DFT results

SevenNet-0 (machine-learned potential) run on tetragonal ordered Hf0.5Zr1.5Pd [P4mm] finished: mean atomic volume = 20.1 Å3/atom
PET-MAD-S 1.6 (machine-learned potential) run on Ba2Pt2ZnCd [C2/m] finished: mean atomic volume = 27.2 Å3/atom
DFT (r2SCAN) run on Ga3BNAs3 [Amm2] finished: mean atomic volume = 17.3 Å3/atom
mBEEF run on MgAgZn [Imma] finished: mean atomic volume = 17.3 Å3/atom
PET-MAD-S 1.6 (machine-learned potential) run on hexagonal Zr2AgAuZn2 [P-6m2], pressure: 7.5 GPa finished: mean atomic volume = 16.8 Å3/atom
AM05 run on tetragonal Cs3AgAuI [I4/mmm] finished: mean atomic volume = 43.3 Å3/atom
hybrid DFT (HSE06) run on rhombohedral La2Rh3Ge [R-3m] finished: mean atomic volume = 18.8 Å3/atom
hybrid DFT (HSE06) run on tetragonal LaIn2Al2 [I4/mmm] finished: mean atomic volume = 24.3 Å3/atom
DFT (r2SCAN) run on orthorhombic RbAuSe [Cmcm] finished: mean atomic volume = 33.0 Å3/atom [experiment: volume = 31.76 Å³/atom (diffraction)]
SevenNet-l3i5 (machine-learned potential) run on YNi3Ag2 [P6/mmm] finished: mean atomic volume = 16.4 Å3/atom
WC run on CsRbPdCl4 [Pmmm] finished: mean atomic volume = 34.1 Å3/atom
hybrid DFT (HSE06) run on trigonal La4Lu2O9 [P-3m1] finished: mean atomic volume = 15.2 Å3/atom